First-principles data

At the PET-OMAD-S (machine-learned potential) level, AgAl3 (Cmmm) (+1.6% uniaxial strain along [010]) shows a volume per atom of 16 Å3/atom.
At the PBE+U level, CoCuNbO4 (P4_122) shows a volume per atom of 13 Å3/atom.
At the PET-OMat-S (machine-learned potential) level, Al2F9Fe (P-3m1) (+2% equibiaxial strain in (0001)) shows a volume per atom of 13 Å3/atom.
When GaP (F-43m) is measured, the volume is 20.24 Å³/atom (diffraction). At the DFT-PBE level, zinc blende gallium phosphide (F-43m) shows a volume per atom of 21 Å3/atom.
According to r2SCAN+D3(BJ)-ATM, Ge2N3Na (Cmc2_1) (-2.25% uniaxial strain parallel to [010]) has a volume per atom of 12 Å3/atom.
Measurements on unstrained PbV3 (Pm-3n) find a volume of 15.04 Å³/atom (diffraction). At the DFT-r2SCAN level, PbV3 (P6_3/mmc) (-1% equibiaxial strain in (0001)) shows a volume per atom of 16 Å3/atom.
At the GFN1-xTB (tight binding) level, CN5Ti6 (C2/m) (-1.5% equibiaxial strain in (001)) shows a volume per atom of 9 Å3/atom.
According to DFT-PBE, BrNTa (Cmmm) has a volume per atom of 17 Å3/atom.
According to PET-OMat-S (machine-learned potential), O13Pb4Sb2Zr2 (Imm2) (-2.4% uniaxial strain parallel to [100]) has a volume per atom of 15 Å3/atom.
At the DFT-PBE level, Ca2H6Os (Fm-3m) (+2% equibiaxial strain in (110)) shows a volume per atom of 11 Å3/atom.
At the DFT-PBEsol level, SnSiO4 (P2) (+1.6% biaxial strain in the (100) plane) shows a volume per atom of 14 Å3/atom.
According to DFT-PBE, GeTa (F-43m) (at p = 4 GPa) has a volume per atom of 24 Å3/atom.